First-principles data

crystal	symmetry	system	theory	remark	result	measured
ZnB4Sn	Pmmm	at 16 GPa	r2SCAN meta-GGA	-	volume 9.6 Å³ per atom	-
Si8C7Ge	Pm	-1.5% uniaxial strain along [010]	DFT (PBEsol)	-	volume 11.3 Å³ per atom	-
ordered Zr0.5Ti0.5Si	Pmmm	-	DFT (PBE)	-	transverse speed of sound in a polycrystal 2.683 km/s; elastic Debye temperature 354.6 K	-
SnGe4Si	Imm2	+2% biaxial strain in the (001) plane	HSE06 hybrid DFT	-	theoretical smallest direct gap 0.215 eV	-
ordered Hf0.5Ti0.5O2	P-4m2	-	GW (G₀W₀@PBE)	-	theoretical smallest direct gap 4.034 eV	-
Hf2ZrNbO8	Pmm2	+1.5% biaxial strain in the (001) plane	revTPSS	doubtful	density of states within about 0.4 eV of the Fermi level 0.249 states/eV per atom	-
AlPbTe	R-3m	-	rev-vdW-DF2	-	energy of formation -0.04 eV per atom	-
BiSbSeTe2	-	two-dimensional structure, +3% biaxial strain in its plane	PBE0@PBE	doubtful	electron affinity 4.55 eV	-
VBiAl2O6	R3	on the lattice of ScBiAl2O6	r2SCAN meta-GGA	-	net moment 0.20 μB per atom	-
ordered Na1.5Li1.5Bi	P3m1	-	revPBE	doubtful: the gap is so narrow that the bands may be crossed or inverted	theoretical band gap 0.14 eV	-
RuCuAl4	I422	+1% uniaxial strain along [110], other dimensions held	SevenNet-l3i5 (machine-learned potential)	-	energy relative to the unstrained cell 0.771 meV/atom; uniaxial stress, positive in tension 1.581 GPa	-
Zn2InGaO5	P63/mmc	-	DFT (PBEsol)	-	theoretical band gap 1.21 eV	band gap = 3.16 eV (powder, diffuse reflectance)
InGaSnO5	P2/m	-	DFT (PBE)	-	shortest distance from Sn to its first shell of neighbours 2.024 Å; longest distance from Sn to its first shell of neighbours 2.154 Å	-
MgCuO2	P3m1	P3m1 order with 25% unlike pairs	DFT (PBEsol)	-	lattice constant a 3.234 Å; lattice constant c 10.18 Å; density 4.318 g/cm³; mean distance to the nearest neighbour 1.948 Å	-
LiBeP	P4/nmm	+1.5% biaxial strain in the (001) plane	DFT (PBE)	without LO-TO splitting	top optical phonon 606 cm⁻¹	-
HfSiC2	Cm	-	HSE06 hybrid DFT	-	theoretical band gap 1.45 eV	-